Computed values

tetragonal MgHgS2 [No. 115]
functional: PBEsol
volume: 23.9 Å3/atom

CsCl-type MgRh
functional: PBEsol
volume: 14.7 Å3/atom
experiment: volume 14.88 Å³/atom (diffraction)

rock-salt LiCl
functional: PBEsol
volume: 16.2 Å3/atom
experiment: volume 17.00 Å³/atom (diffraction)

tetragonal GaBAs2 [No. 115], -3.6% uniaxial deformation along [110]
functional: PET-MAD-S 1.6 (machine-learned potential)
volume: 17.6 Å3/atom

B19 MgCd
functional: AM05
volume: 20.7 Å3/atom
experiment: volume 21.31 Å³/atom (diffraction)

perovskite KMgF3 [Pm-3m]
functional: r2SCAN
volume: 12.5 Å3/atom
experiment: volume 12.70 Å³/atom (diffraction)

rock-salt CaTe [Fm-3m], +1% biaxial strain in the (001) plane
functional: PBEsol
volume: 31.7 Å3/atom
experiment: unstrained CaTe (Fm-3m): volume 31.93 Å³/atom (diffraction)

zinc-blende AlP
functional: PET-MAD-S 1.6+D3(BJ) (machine-learned potential)
volume: 20.2 Å3/atom

3C-SiC [No. 216], +1.6% uniaxial deformation along [110]
functional: PBEsol
volume: 10.5 Å3/atom
experiment: unstrained SiC (F-43m): volume 10.35 Å³/atom (diffraction)

trigonal AlB2N2P [No. 156], -0.75% (0001) biaxial strain
functional: PBEsol
volume: 9.4 Å3/atom

KBa [Pm-3m]
functional: PBEsol
volume: 65.1 Å3/atom

trigonal Li2ZrN2 [No. 164], +1% uniaxial deformation along [11-20]
functional: PBEsol
volume: 10.0 Å3/atom